Simulation summary

| formula | symmetry | system | theory | remark | result | lab value |
|---|---|---|---|---|---|---|
| rhombohedral gallium trifluoride | - | Si incorporated on the Ga sublattice, 1 in 8 | PBE | - | substitution energy -0.20 eV | - |
| BaSi (barium monosilicide) | Cmcm, No. 63 | (001) surface plane, 4.1 Å film | rSCAN | doubtful: it includes the strain energy of another functional's geometry | surface energy 0.53 J/m² | - |
| CaZn$_{2}$Sb$_{2}$ | P$\bar{3}$m1, No. 164 | - | PET-OMat-S (machine-learned potential) | - | volume 26.2 Å³ per atom | volume 25.50 Å³/atom (diffraction) |
| (001) ordered Ge$_{0.5}$Si$_{0.5}$O$_{2}$ surface | P$\bar{4}$2$_{1}$m, No. 113 | 16.7 Å film | HSE06 | - | theoretical band gap 2.76 eV | - |
| ScGaN2 | P3m1 | - | PBE | - | elastic constant C33 196.5 GPa; elastic constant C44 53.29 GPa; Poisson's ratio (Hill average) 0.323; longitudinal speed of sound in a polycrystal 7.075 km/s; transverse speed of sound in a polycrystal 3.620 km/s; elastic Debye temperature 511.1 K | - |
| (001) orthorhombic barium dichloride surface | - | 18.7 Å film | PBEsol | - | ionization potential 6.56 eV | - |
| CsCl-type ScAg | - | neutral Sc monovacancy, 32-atom cell, Sc-rich | PBEsol | - | formation energy 2.16 eV | - |
| ordered PbS$_{0.5}$Se$_{0.5}$ | P4/mmm, No. 123 | - | PET-OMAD-S (machine-learned potential) | - | volume 27.1 Å³ per atom | - |
| (11$\bar{2}$0) Nb$_{2}$AlC MAX phase surface | P6$_{3}$/mmc, No. 194 | 4.7 Å film | PBE | - | density of states within about 0.2 eV of the Fermi level 0.499 states/eV per atom | - |
| B$_{2}$NAs | P$\bar{4}$m2, No. 115 | S incorporated on the As sublattice, 10% S | PBE | - | theoretical gap between filled and empty levels 0.000 eV | - |
| LaYTaNbO8 | P2 | - | PBEsol | - | density 6.806 g/cm³; mean distance to the nearest neighbour 1.986 Å; lattice constant a 5.188 Å; lattice constant b 5.548 Å; lattice constant c 5.374 Å; β of the conventional cell 96.69 ° | - |
| 1T-hafnium(IV) selenide | P$\bar{3}$m1, No. 164 | nanosheet, 1 layer | LDA | - | electron affinity 5.26 eV | - |
| ordered Zn$_{0.5}$Cd$_{0.5}$Te | P$\bar{4}$m2, No. 115 | - | PBEsol+D3(BJ) | - | energy of mixing from ZnTe and CdTe in the F-43m structure 6.675 meV/atom | - |
| Nb$_{3}$Al$_{8}$ | C2/m, No. 12 | Zn incorporated on the Al sublattice (site 2 of 4), 1 in 24 | r2SCAN | doubtful: it includes the strain energy of another functional's geometry | substitution energy 0.42 eV | - |
| β-AlGaO$_{3}$ | C2/m, No. 12 | - | PBE | - | shortest distance between two atoms 1.853 Å | - |
| ferrite (elemental iron) | - | (001) surface plane, 18.4 Å film | LDA (VWN) | - | net magnetic moment 2.32 μB per atom | - |
| ordered Al$_{0.4}$In$_{0.2}$Ga$_{0.4}$Sb | C2, No. 5 | - | SevenNet-l3i5 (machine-learned potential) | - | formation energy -0.14 eV per atom | - |
| LiRuGa2 | Fm-3m | (110) surface, 4.3 Å film | PBE | - | work function 3.81 eV | - |
| ordered Ga$_{0.2}$Al$_{0.8}$As$_{0.6}$Sb$_{0.4}$ | Cm, No. 8 | neutral Al monovacancy (next to 2 As and 2 Sb), 30-atom cell | r2SCAN | - | mean outward shift of the defect site's first shell of neighbours -0.252 Å; largest shift of a host atom 0.445 Å | - |
| (110) TiZrCN surface | P4/mmm, No. 123 | 4.5 Å film | SevenNet-0 (machine-learned potential) | - | surface energy 1.26 J/m² | - |
| HfTi2N3 | I4/mmm | - | PBEsol | - | density of states within about 0.4 eV of the Fermi level 0.373 states/eV per atom | - |
| beta-trisilicon tetranitride | P6$_{3}$/m, No. 176 | Ge incorporated on the N sublattice (site 1 of 2), 1 in 16 | MACE-MPA-0 (machine-learned potential) | - | substitution energy 6.94 eV | - |
| tantalum molybdenum rhenium sulfide (TaMo2ReS8) | Pmm2 | Br_S defect (next to 1 Mo and 2 Ta), substitution level 1/16 | r2SCAN+D3(BJ) | - | density of states within about 0.4 eV of the Fermi level 0.272 states/eV per atom | - |
| WMoS2Se2 | Cm | sheet, 2 layers | r2SCAN+D3(BJ) | - | mean electron effective mass 0.46 electron masses | - |
| Ca$_{3}$BN$_{3}$ | P4/mmm, No. 123 | - | LAK | - | theoretical widest gap near the Fermi level 0.982 eV; theoretical gap between filled and empty levels 0.982 eV | - |
| LaRu$_{2}$Si$_{2}$ | I4/mmm, No. 139 | - | PBE | - | theoretical band gap 0.00 eV | band gap 0 eV (ThCr2Si2 type, a metal, no gap) |
| PtAu | - | thin (110)-oriented layer, about 12 Å thick ({100} on the underlying cubic axes), with Ag for the outermost Au | PW91 | doubtful | density of states within about 0.2 eV of the Fermi level 0.785 states/eV per atom | - |
| (10$\bar{1}$0) delta′-niobium mononitride surface | P6$_{3}$/mmc, No. 194 | 7.8 Å film | r2SCAN+rVV10 | - | surface energy 2.75 J/m² | - |
| GeSiN2O | P21 | (100) surface, 19.2 Å film | HSE06@PBE | - | theoretical band gap 4.46 eV | - |
| O3-NaCoO2 | R-3m | (11-20) surface, 8.7 Å film | PBEsol | - | mean distance to the nearest neighbour 1.974 Å; distance between the film's outermost nuclei 7.897 Å; shortest distance between two atoms 1.820 Å | - |
| NbSnS$_{4}$ | P2/m, No. 10 | nanosheet, 2 layers | PBE+D3(BJ) | - | cleavage energy 0.43 J/m² | - |
| SnSi$_{2}$Ge$_{3}$ | P3m1, No. 156 | - | PET-OMAD-S (machine-learned potential) | without LO-TO splitting | highest zone-center phonon frequency 380 cm⁻¹ | - |